Benchmark for anosovite-type Ta3N5

Volume: lab: 12.73 Å³/atom (diffraction); 12.82 Å³/atom (diffraction) | calculated: WC 12.74 Å³/atom; MACE-MPA-0 (machine-learned potential) 12.92 Å³/atom; revPBE+D3 12.74 Å³/atom; CHGNet 0.3.0 (machine-learned potential) 13.04 Å³/atom; DFT-PBE 13 Å³/atom; DFT (LDA) 12.44 Å³/atom; PBE0 12.72 Å³/atom; r2SCAN0 12.62 Å³/atom; PET-OMat-S (machine-learned potential) 13.02 Å³/atom; DFT-HSE06 12.72 Å³/atom; PBE+D3 12.79 Å³/atom; DFT-PBEsol 12.69 Å³/atom; DFT-r2SCAN 12.79 Å³/atom; r2SCAN+D4 12.72 Å³/atom
Formation energy: lab: -849.8 kJ/mol, or -1.101 eV/atom (formation enthalpy, powder, high-temperature oxide melt drop solution calorimetry) | calculated: AM05 -1.042 eV/atom; SevenNet-l3i5 (machine-learned potential) -1.095 eV/atom; PBE0 -1.164 eV/atom; BEEF-vdW -0.984 eV/atom; r2SCAN-L -1.2 eV/atom; rev-vdW-DF2 -1.177 eV/atom; DFT (LDA) -1.346 eV/atom; DFT-PBEsol -1.155 eV/atom; vdW-DF-cx -1.168 eV/atom; DFT-r2SCAN -1.274 eV/atom; the RPA on formation and cohesion (on r2SCAN's orbitals) -1.06 eV/atom; DFT-HSE06 -1.149 eV/atom; MS2 -1.043 eV/atom; DFT-PBE -1.039 eV/atom
Density: lab: 9.85 g/cm³ | calculated: r2SCANh 10 g/cm³; DFT-HSE06 10 g/cm³; DFT-PBE 9.769 g/cm³; r2SCAN+rVV10 10 g/cm³; HSE06+D3 10.19 g/cm³; DFT-PBEsol 10.03 g/cm³; DFT-r2SCAN 9.95 g/cm³